Compound & Space group & Case & Functional & Remark & Result & experiment \\
\hline
SiS2 (silicon disulfide) & P3221 & pressure: 1.5 GPa & DFT (r2SCAN) & without LO-TO splitting & highest zone-center phonon 553 cm-1 & SiS2 (bulk chain structure of edge-sharing tetrahedra, Ibam) at ambient pressure: highest zone-centre phonon 630 cm⁻¹ (Raman) \\
NiGe & P4/nmm & -3% biaxial strain in the (110) plane & rVV10 & - & volume 13.2 Å³/atom & unstrained NiGe (Pnma): volume 13.40 Å³/atom (diffraction) \\
Sr2CaO3 & P-3m1 & - & DFT (LDA) & - & electron effective mass 0.51 m_e & - \\
TaRu3 & P63/mmc & - & vdW-DF-C09 & - & volume 14.4 Å³/atom & - \\
CaSrSi & F-43m & - & DFT (PBEsol) & - & hole mass (harmonic mean over directions) 0.503 m_e; shear modulus (Hill average) 20.07 GPa; Young's modulus (Hill average) 50.46 GPa; elastic constant C11 75.61 GPa; elastic constant C12 14.09 GPa & - \\
Sc2S3 (scandium(III) sulfide) & R-3c & - & PET-OMAD-S (machine-learned potential) & - & bulk modulus 83 GPa & - \\
stannite copper zinc germanium sulfide & I-42m & - & DFT (LDA) & doubtful: it includes the strain energy of another functional's geometry & formation energy -0.56 eV/atom & - \\
gamma-tungsten trioxide & - & - & HISS+SOC & doubtful: the cells may differ in a second way, such as a distortion that only some of them made, so their differences needn't come from the stated change & computed band gap 3.36 eV & band gap 2.8 eV (monoclinic) \\